Simulation summary

Compound; Symmetry; Case; expt.; Theory; Remark; Result
delafossite copper(I) gallium oxide; -; (10-10) plane strained biaxially by -0.5%; unstrained CuGaO2 (rhombohedral delafossite, R-3m): highest zone-centre phonon = 729 cm⁻¹ (Raman spectroscopy); PET-OMat-S+D3(BJ) (machine-learned potential); without LO-TO splitting; highest phonon wavenumber at q = 0 (without LO–TO splitting) 706 cm⁻¹
BeMg3S2Se2; R3m, no. 160; -; -; r2SCAN+D3(BJ); -; mh* (harmonic average over directions) 0.654 m₀
Cu2SiSe3; Cmc21; -; -; DFT-PBEsol; doubtful; total (electronic + ionic) dielectric constant 13.5
Zn2Sc3Sr; P4/mmm, no. 123; -; -; PET-OMAD-S (machine-learned potential); -; "elastic constant C44 29.03 GPa; VRH Poisson's ratio 0.251; speed of sound (longitudinal, polycrystalline) 4.358 km/s; polycrystalline transverse sound velocity 2.514 km/s; Debye temperature ΘD from the average sound velocity 291.8 K"
TlMgAsCl6; P312, no. 149; -; -; DFT (r2SCAN); -; V/N 28.9 Å^3/atom
Ir2B3; P63/mmc, no. 194; -; -; SCAN+rVV10; -; DOS within ~0.2 eV of EF 0.188 states/eV per atom
Zn2BeMnO4; I-42m, no. 121; -; -; r2SCAN+rVV10; -; maximum local spin moment 4.165 Bohr magnetons
Pt2NbS5Se; P3m1, no. 156; -; -; r2SCAN+D3(BJ); -; DOS within ~0.2 eV of EF 0.261 states/eV per atom